Computed values

Q: What does LDA give for Bi3 Tl5 (#140) (-0.75% axial strain in the [100] direction)?
A: The lattice constant c is 13.93 Å, the density is 11.75 g/cm³, the mean distance to the nearest neighbour is 3.232 Å, the shortest distance from Tl to its first shell of neighbours is 3.160 Å, the longest distance from Tl to its first shell of neighbours is 3.873 Å and the mean transverse strain is 0.352 %.

Task: estimate the r2SCAN result for A15 V3Si (Pm-3n).
Answer: lowest optical phonon at the zone centre (negative if imaginary) 84.10 cm⁻¹

Q: What does rev-vdW-DF2 give for Mo2 N5 Ti1 Zr2 (#166)?
A: The calculated band gap is 0.00 eV.

Task: estimate the BLYP result for alpha-NiS (P63/mmc).
Answer: density of states within about 0.2 eV of the Fermi level 0.724 states/eV per atom and mean Fermi velocity 3.066 10⁵ m/s

Task: estimate the HSE06@PBE result for CsRbSr2Cl6 (Amm2) (-1% biaxial strain in the (001) plane).
Answer: calculated smallest direct gap 6.639 eV

Task: estimate the HSE06 result for As2 Au1 Ba1 In1 (#156) (-3% axial strain in the [0001] direction).
Answer: calculated band gap 0.00 eV

Task: estimate the LDA+SOC result for Ga2 S1 Se2 (#156) (pressurized to 3 GPa).
Answer: density of states within about 0.2 eV of the Fermi level 0.307 states/eV per atom

When Li2 O4 W1 (C2/c) is measured, the volume is 10.36 Å³/atom (diffraction).
Task: estimate the PBEsol result for Li2 O4 W1 (#227).
Answer: volume 10.7 Å³ per atom

Task: estimate the r2SCAN result for a 2D sheet of Se2 Sn1 Te2 Zr1 (remark: doubtful).
Answer: density of states within about 0.2 eV of the Fermi level 0.233 states/eV per atom

Task: estimate the PBEsol result for alpha-Zr$_{2}$N$_{2}$S ((11-20) plane strained biaxially by +1.2%) (remark: without LO-TO splitting).
Answer: top optical phonon 587 cm⁻¹

Measurements on O5 Ta2 (phase not stated) find an electronic permittivity of 4.8 and a refractive index of 2.28 (at 400 nm).
Q: What does PBEsol give for O5 Ta2 (#59)?
A: The lowest optical phonon at the zone centre (negative if imaginary) is 15.37 cm⁻¹, the mean electronic relative permittivity is 5.486 and the long-wavelength refractive index (mean over directions) is 2.342.

Task: estimate the PBEsol result for a 2D sheet of Hf1 Pt1 S2 Se2 (biaxial in-plane strain ε = +0.8%) (remark: doubtful).
Answer: electron affinity 5.19 eV

Q: What does r2SCAN+D3(BJ) give for La3Pb (Pm-3m) (remark: doubtful)?
A: The mean Fermi velocity is 3.241 10⁵ m/s.

Q: What does r2SCAN+D4 give for 2H-Au ((11-20) plane strained biaxially by +1%)?
A: The density of states within about 0.2 eV of the Fermi level is 0.283 states/eV per atom.

Task: estimate the HSE06 result for O6 Pb2 Ru1 Ti1 (#25) ((001) plane strained biaxially by -0.8%).
Answer: calculated band gap 0.00 eV

Q: What does vdW-DF-C09 give for H2 Li1 N1 (#56)?
A: The energy relative to the I-4 structure is 15.98 meV/atom.